Computed values

crystal	symmetry	system	measured	functional	remark	maximum zone-center phonon frequency (no LO-TO splitting) [1/cm]
AuCuIn4	P4/mmm	ε_biax = +1% in the (110) plane	-	r²SCAN	without LO-TO splitting	162
ZnGeN2	I-42d	ε_biax = +0.5% in the (001) plane	unstrained ZnGeN2 (Pna21): highest zone-centre phonon = 785.9 cm⁻¹ (single crystal, polarized micro-Raman)	GGA-PBEsol	without LO-TO splitting	742
Sn4Te5	I4/m	-	-	r²SCAN	without LO-TO splitting	121
Ti2MnB6	R-3m	-	-	r²SCAN	without LO-TO splitting	913
PdCuAl2	P4/mmm	fixed PdCuZn2 cell	-	HSE06	without LO-TO splitting	343
PtAg8	I4/mmm	-	-	GGA-PBEsol	without LO-TO splitting	166
Ca2SnGeS4	P2/m	fixed Ca2SnGeSe4 cell	-	GGA-PBEsol	without LO-TO splitting	229
Li2SnO3	Cmmm	+2.4% uniaxial strain along [100]	-	GGA-PBEsol	without LO-TO splitting	614
InGa3N3As	Cm	-	-	GFN1-xTB (tight binding)	without LO-TO splitting	458
In3Ga2N4As	R3m	-	-	SevenNet-l3i5 (machine-learned potential)	without LO-TO splitting	582
Pd2CuZn	P4mm	-	-	r2SCAN+rVV10	doubtful: it relaxed to a cell whose proportions differ from the given one's by over 8%; without LO-TO splitting	222
Ga2O3	R-3	-	Ga2O3 (β, C2/m): highest zone-centre phonon = 772 cm⁻¹ (298 K, Ag(10), highest Raman-active mode)	r²SCAN	without LO-TO splitting	691
KCdBiCl6	P312	-	-	r²SCAN	without LO-TO splitting	249
CSe2	Pa-3	-	-	LDA	without LO-TO splitting	1293
TaPt	P4/mmm	-	-	HSE06	without LO-TO splitting	162
In2Al4N3As3	P3m1	-	-	PET-MAD-S 1.6 (machine-learned potential)	without LO-TO splitting	745
In3Al2P4Sb	R3m	-	-	r²SCAN	without LO-TO splitting	436
ScInS3	Cmc21	-	-	r2SCAN+D3(BJ)	without LO-TO splitting	374
Y2SeH4	R-3m	-	-	r²SCAN	without LO-TO splitting	1213
CaZnO2	Cmcm	-	-	GGA-PBEsol	without LO-TO splitting	625
Pb2TeBr2	R-3m	-	-	optB88-vdW	without LO-TO splitting	127
r-BN	R3m	ε_biax = +2% in the (0001) plane	unstrained BN (rhombohedral, ABC stacking, R3m): highest zone-centre phonon = 1366 cm⁻¹ (powder, Raman spectroscopy)	rev-vdW-DF2	without LO-TO splitting	1236
PtCd5	Cmmm	-	-	HSE06	without LO-TO splitting	144
antiperovskite Ca3AuN	-	+1.2% axial strain in the [001] direction	-	r²SCAN	without LO-TO splitting	339
Na2TlNbO4	I-42m	ε_biax = -3% in the (001) plane	-	GAM	without LO-TO splitting	772
WNi3Mg2	P4/mmm	-	-	r²SCAN	without LO-TO splitting	293
ordered PbSe0.5S0.5	C2/m	-	-	GGA-PBEsol	without LO-TO splitting	203
CuAuCdGeS3Te	P1	at 1 GPa	-	r²SCAN	without LO-TO splitting	363
Na2TiTeO6	Fm-3m	-	-	GGA-PBEsol	without LO-TO splitting	887
YCd2BiO6	R3	-	-	SevenNet-0 (machine-learned potential)	without LO-TO splitting	593
Ni2Al3	P63/mmc	-	-	GGA-PBEsol	without LO-TO splitting	322
Rb2KTlI4	P2/m	-2.4% uniaxial strain along [100]	-	r²SCAN	without LO-TO splitting	108